At the revPBE0 level, TlPS3 (Immm, No. 71) shows a calculated direct band gap of 3.603 eV.
According to HSE06+D3, ordered MgBr0.5I1.5 (Pm, No. 6) (ε_[010] = -1.5%, uniaxial) has a lowest Γ-point phonon frequency excluding acoustic modes (imaginary reported as negative) of 64.44 1/cm.
According to DFT-PBEsol, LaRuIrP2 (I-4m2, No. 119) has a density of electronic states g(E) within roughly 0.2 eV on either side of the Fermi level of 0.421 states/eV per atom, a Voigt–Reuss–Hill shear modulus of 54.56 GPa, a VRH Young's modulus of 143.9 GPa, a second-order elastic constant C11 of 301.8 GPa, a second-order elastic constant C12 of 130.4 GPa and a second-order elastic constant C13 of 80.64 GPa.
According to PET-OMat-S (machine-learned potential), NaBe4As3 (R-3m) has a lowest Γ-point phonon frequency excluding acoustic modes (imaginary reported as negative) of 75.46 1/cm, an isotropic average of the lattice thermal conductivity tensor at 300 K of 4.039 W/m·K, a lattice thermal conductivity perpendicular to the c axis at 300 K of 5.296 W/m·K, a c-axis component of the lattice thermal conductivity tensor at 300 K of 1.526 W/m·K and a direction-averaged lattice contribution to the thermal conductivity at 300 K with every element isotopically pure of 4.039 W/m·K.
At the DFT-HSE06 level, ordered Cd0.5Hg0.5S (I-42d, No. 122) ((100) plane strained biaxially by +1.5%, remaining dimensions unchanged) shows a calculated direct band gap of 1.127 eV, an elastic strain energy of 4.387 meV per atom and a direction-averaged in-plane stress σ_ip (positive for tension) of 1.765 GPa.
According to DFT-PBEsol, Rb2Sc2F4BrCl3 (I4mm, No. 107) (remark: doubtful) has an electron effective mass of 1.63 m_0.
At the PET-MAD-S 1.6 (machine-learned potential) level, Ga6PSb5 (P3m1) shows a Voigt–Reuss–Hill shear modulus of 32.54 GPa, a VRH Young's modulus of 80.87 GPa, a second-order elastic constant C11 of 97.70 GPa, a second-order elastic constant C12 of 34.73 GPa, a second-order elastic constant C13 of 21.85 GPa and a second-order elastic constant C33 of 119.6 GPa.
According to DFT-PBEsol, Be3ZnSeTe3 (R3m, No. 160) (remark: without LO-TO splitting) has a top zone-centre optical mode of 533 1/cm.
At the r²SCAN+SOC level, Cd2Y6Ga3Si (I4mm, No. 107) shows an enthalpy of formation of -0.56 eV per atom.
According to DFT-r2SCAN, Lu2Se3 (P21/m, No. 11) has an energy difference ΔE with respect to the R-3c phase of 70.96 meV per atom.
At the DFT-HSE06 level, TaMo2VSi4 (Pmm2, No. 25) shows a density of electronic states g(E) within roughly 0.2 eV on either side of the Fermi level of 0.399 states/eV per atom.
At the HSE06+D3(BJ) level, Ga6Se5S (P3m1, No. 156) (+2.4% axial strain along [1-100] at fixed cross-section) shows a calculated direct band gap of 1.588 eV, an elastic strain energy of 4.471 meV per atom and a uniaxial stress (tension positive) of 2.532 GPa.
At the DFT-r2SCAN level, Cs2SnCl2I2 (I4/mmm, No. 139) shows an electron effective mass of 0.28 m_0.
According to DFT-r2SCAN, B20 NiSi has a bulk modulus K of 203 GPa. In the lab, NiSi (P213) shows a bulk modulus of 161 GPa (powder, diamond anvil cell XRD at room temperature).
At the DFT-PBEsol level, Rb2SnCl6 (P-3m1) (remark: doubtful) shows a directionally averaged hole effective mass (harmonic mean) of 1.646 m_0.
At the BLYP level, Ti3TaGa2C2 (P3m1) shows a volume per atom of 14.5 Å³/atom.
According to DFT-PBEsol, HfSnS4 (C2/m, No. 12) (remark: doubtful: it includes the strain energy of another functional's geometry) has an enthalpy of formation of -0.96 eV per atom.
According to r²SCAN-L, In3AlN3Sb (Cm) has a density of electronic states g(E) within roughly 0.2 eV on either side of the Fermi level of 0.047 states/eV per atom.
According to DFT-HSE06, TiRhAg2 (I4/mmm, No. 139) (pressurized to 4.5 GPa) has a lowest Γ-point phonon frequency excluding acoustic modes (imaginary reported as negative) of -44.12 1/cm.
According to r²SCAN+rVV10, CuPbSeTe (Pmn21, No. 31) has a volume per atom of 27.5 Å³/atom.
According to rVV10, antimonselite (Sb2Se3) (ε_[001] = -2%, uniaxial) (remark: without LO-TO splitting) has a top zone-centre optical mode of 204 1/cm. When unstrained Sb2Se3 (orthorhombic Pbnm, Pnma) is measured, the highest zone-centre phonon is 213.3 cm⁻¹ (single crystal, Raman spectroscopy).
At the DFT-HSE06 level, CaLaAuCu (F-43m, No. 216) (remark: doubtful: it includes the strain energy of another functional's geometry) shows an enthalpy of formation of -0.47 eV per atom.
At the DFT-r2SCAN level, NbWV4 (F-43m) (on the lattice of MnWV4) (remark: without LO-TO splitting) shows a top zone-centre optical mode of 443 1/cm.
According to DFT-PBEsol, Ti2Ru3IrAl2 (I-4m2, No. 119) has an enthalpy of formation of -0.85 eV per atom.
According to PET-OMat-S (machine-learned potential), Ti2CuSn (P4/mmm) (remark: without LO-TO splitting) has a top zone-centre optical mode of 286 1/cm.
At the DFT-HSE06 level, NbWSe2Te2 (P-6m2) (remark: doubtful: a missing or small moment may come from starting with too little spin, or none) shows a calculated band gap E_g of 0.00 eV.
According to MACE-MPA-0 (machine-learned potential), CaLaAuZn (F-43m, No. 216) has a Voigt–Reuss–Hill shear modulus of 21.42 GPa, a VRH Young's modulus of 55.89 GPa, a second-order elastic constant C11 of 75.78 GPa, a second-order elastic constant C12 of 33.65 GPa, a second-order elastic constant C44 of 21.66 GPa and a ν_VRH of 0.305.
According to PET-OMat-S (machine-learned potential), NaRhSe2 (R3m, No. 160) has a second-order elastic constant C44 of 12.81 GPa, a ν_VRH of 0.335, an isotropic aggregate V_P of 3.950 km/s, a transverse sound velocity v_t of the polycrystalline aggregate of 1.970 km/s and an elastic Debye temperature θ_D of 238.1 K.
According to r²SCAN+D3(BJ)-ATM, HfTiSi2O8 (C222, No. 21) (ε_[010] = -0.75%, uniaxial) has an elastic strain energy of 0.419 meV per atom and a uniaxial stress (tension positive) of -1.689 GPa.
According to r²SCAN+D4, Ba4Tl3InBi4 (Cm, No. 8) (remark: doubtful: it includes the strain energy of another functional's geometry) has an enthalpy of formation of -0.74 eV per atom.
At the DFT-HSE06 level, TeS2 (C2) shows a calculated direct band gap of 2.267 eV.
At the DFT-PBEsol level, PbNb2GaSb2 (P-4m2, No. 115) (lattice parameters set to GeNb2GaSb2 values) shows a lowest Γ-point phonon frequency excluding acoustic modes (imaginary reported as negative) of 89.60 1/cm.